Hf₂ZrGeO₈ (C222, #21) | r2SCAN | volume 13.1 Å³/atom
ZrPtS4 (P2/m), -1.5% uniaxial strain along [010] | PBE+D3(BJ) | volume 19.6 Å³/atom
Pb₂SnTiO₆ (I4mm, #107) | LDA | volume 12.7 Å³/atom
ordered Ta₀.₅Nb₀.₅WO₄ (Pm, #6), +2% uniaxial deformation along [001] | PBEsol | volume 11.3 Å³/atom
AlB3P4 (Imm2) | PBE+D3(BJ) | volume 16.7 Å³/atom
ZrWO₅ (Pmm2, #25) | PBE | volume 14.0 Å³/atom
WN (P63/mmc) | PBE | volume 10.3 Å³/atom [expt.: WN (P-6m2): volume 10.23 Å³/atom (diffraction)]
Ru6GeAs (R-3m) | PBEsol | volume 13.8 Å³/atom
WTi₃Si₄ (Pm, #6), under an applied pressure of 5 GPa | PBE | volume 14.2 Å³/atom
Ge3Si3N8 (P-6), +1.5% biaxial strain in the (0001) plane | PBEsol | volume 11.6 Å³/atom
Ge₂C₃ (R3̄m, #166) | PBEsol | volume 10.3 Å³/atom
Pb₂Zr₂Ni₃O₈ (I4/mmm, #139) | MACE-MPA-0 (machine-learned potential) (remark: doubtful: it relaxed to a cell whose proportions differ from the given one's by over 8%) | volume 16.0 Å³/atom
ZrSn₃C₄ (Pm, #6), under an applied pressure of 3 GPa | PBEsol | volume 14.7 Å³/atom
AgCu3O2 (Cmce) | PBE | volume 14.7 Å³/atom
SrCdP (P6̄m2, #187) | PET-OMat-S (machine-learned potential) | volume 26.1 Å³/atom
zinc-blende ScN (F-43m) | WC | volume 14.2 Å³/atom [expt.: ScN (Fm-3m): volume 10.94 Å³/atom (diffraction)]
CuAu-ordered Ga₀.₅Al₀.₅N (P4̄m2, #115), -1.5% uniaxial deformation along [001] | PBE | volume 11.1 Å³/atom
TaSi₃C₄ (P3m1, #156) | MACE-MPA-0 (machine-learned potential) | volume 11.5 Å³/atom
V₆SnSb (Pm3̄, #200), under biaxial strain of -2% in the (110) plane | PET-OMat-S (machine-learned potential) | volume 14.9 Å³/atom
Hf5NbC3N3 (P3m1), +0.5% biaxial strain in the (0001) plane | PBE | volume 12.0 Å³/atom
CSi₇ (R3m, #160) | GFN1-xTB (tight binding) | volume 19.3 Å³/atom
cinnabar-type HgSe (P3₂21, #154) | LDA | volume 24.2 Å³/atom [expt.: HgSe (F-43m): volume 28.15 Å³/atom (diffraction)]
Y₃Ni₁₃B₂ (P6/mmm, #191) | CHGNet 0.3.0 (machine-learned potential) | volume 12.8 Å³/atom
ordered Sn₀.₂₅Ge₀.₇₅O₂ (Cmmm, #65), -3% uniaxial deformation along [001] | r2SCAN+D3(BJ) | volume 9.9 Å³/atom